{"compound": "Pt3Cu2", "space_group": "P4/m", "method": "HSE", "remark": "doubtful: it includes the strain energy of another functional's geometry", "ΔHf [eV atom⁻¹]": -0.15}
{"compound": "trigonal LaH2I", "space_group": "#164", "system": "isolated sheet, 1L", "method": "N12-SX", "electron effective mass [m0]": 0.98}
{"compound": "rhombohedral BiSbAs2", "space_group": "#160", "system": "magnesium substitutional on antimony (MgSb), sublattice concentration 1/7", "method": "r2SCAN+D3(BJ)", "cell parameter a [Å]": 3.994, "unit-cell parameter c [Å]": 23.90, "average bond length at the dopant site (3 nearest neighbors) [Å]": 2.690, "ΔV/V (per-atom volumes) [%]": -2.009}
{"compound": "monoclinic Ni3GeSi2", "space_group": "#11", "system": "neutral germanium antisite on the nickel site (GeNi) (next to 2 Ge, 4 Ni and 4 Si), 24 atoms per supercell", "method": "r2SCAN+rVV10", "N(E) within ~0.4 eV of EF [states/eV per atom]": 0.344}
{"compound": "tetragonal Ti2VAu", "space_group": "#123", "system": "platinum substitutional on gold (Pt_{Au}), sublattice concentration 1/8", "method": "HSE", "N(E) within ~0.4 eV of EF [states/eV per atom]": 0.785}
{"compound": "monoclinic LaBiO4", "space_group": "#15", "method": "SevenNet-0+D3(BJ) (machine-learned potential)", "ΔHf [eV atom⁻¹]": -2.11}
{"compound": "RbKBrI", "space_group": "P4/mmm", "system": "neutral I vacancy, 32-atom cell", "method": "GGA-PBEsol", "mean outward relaxation of the nearest neighbours around the defect [Å]": -0.059, "greatest distance moved by any host atom [Å]": 0.105}
{"compound": "Mg4YCu2", "space_group": "R-3m", "method": "HSE", "remark": "doubtful: it includes the strain energy of another functional's geometry", "ΔHf [eV atom⁻¹]": -0.11}
{"compound": "rhombohedral LaRh6Se8", "space_group": "#148", "system": "boron substitutional on selenium (BSe) (3-fold site), sublattice concentration 1/16", "method": "HSE", "N(E) within ~0.4 eV of EF [states/eV per atom]": 0.330}
{"compound": "Y3TiO6", "space_group": "R3", "method": "HSE", "ΔHf [eV atom⁻¹]": -3.51}
{"compound": "tavorite FeSO4F", "space_group": "#15", "system": "nickel substitutional on iron (NiFe), sublattice concentration 1/4", "method": "PBEsol+DMFT", "remark": "not the ground state", "largest persistent d-electron local moment in the paramagnet [μB]": 4.734, "maximum short-time (τ = 0) d-shell moment [μB]": 4.759}
{"compound": "orthorhombic Fe8Pt3Ni", "space_group": "#47", "method": "GGA-PBEsol", "N(E) within ~0.4 eV of EF [states/eV per atom]": 1.114, "spin polarization P close to the Fermi level [%]": -26.03, "maximum spin magnetic moment on a single atom [μB]": 2.726}
{"compound": "tetragonal CaRu4Sn6", "space_group": "#121", "system": "bismuth substitutional on tin (BiSn) (site 1 of 2), sublattice concentration 1/18", "method": "rVV10", "N(E) within ~0.4 eV of EF [states/eV per atom]": 0.626}
{"compound": "Sb4SSeTe4", "system": "neutral missing antimony atom (VSb) (site 4 of 4) in a sheet, 20 atoms per supercell", "method": "HSE", "remark": "doubtful", "work function φ [eV]": 5.39}
{"compound": "hexagonal TiFeAs", "space_group": "#189", "method": "GGA-PBEsol", "N(E) within ~0.4 eV of EF [states/eV per atom]": 0.822}
{"compound": "tetragonal Ca2CoSn8", "space_group": "#123", "system": "neutral missing tin atom (VSn) (site 2 of 3), 33 atoms per supercell", "method": "HISS", "N(E) within ~0.4 eV of EF [states/eV per atom]": 0.357}
{"compound": "tetragonal ZrPdAg (110)", "space_group": "#107", "system": "film thickness 12.3 Å", "method": "TASK", "N(E) within ~0.2 eV of EF [states/eV per atom]": 0.503}
{"compound": "rhombohedral SrNbO3", "space_group": "#166", "method": "MACE-MPA-0 (machine-learned potential)", "mean atomic volume [A^3/atom]": 13.6, "measured": "SrNbO3 (Pnma): volume = 13.07 Å³/atom (diffraction)"}
{"compound": "Pd2Ga2Al", "system": "(10-10) film, about 11 Å thick (on the ordered crystal's own axes)", "method": "HSE", "N(E) within ~0.2 eV of EF [states/eV per atom]": 0.326}
{"compound": "orthorhombic Hf2N (010)", "space_group": "#58", "system": "film thickness 5.4 Å", "method": "r2SCAN+D3(BJ)+SOC", "remark": "doubtful: it includes the strain energy of another functional's geometry", "E_surf [J m⁻²]": 2.94}
{"compound": "orthorhombic NbCo6Al5", "space_group": "#65", "method": "HSE", "net spin moment [μ_B/atom]": 0.31}
{"compound": "Fe8Co2Si", "space_group": "C2/m", "system": "(001) surface, 11.9 Å film", "method": "PET-OMat-S (machine-learned potential)", "E_surf [J m⁻²]": 2.79}
{"compound": "tetragonal Sr2Cu (110)", "space_group": "#139", "system": "film thickness 8.0 Å", "method": "rev-vdW-DF2", "remark": "doubtful: it includes the strain energy of another functional's geometry", "E_surf [J m⁻²]": 0.53}
{"compound": "tetragonal Li2CdSiTe4", "space_group": "#121", "method": "r²SCAN", "elastic stiffness c44 [GPa]": 13.33, "ν_VRH": 0.314, "speed of sound (longitudinal, polycrystalline) [km s⁻¹]": 3.198, "shear sound speed (polycrystalline) [km s⁻¹]": 1.664, "ΘD (elastic) [K]": 177.3}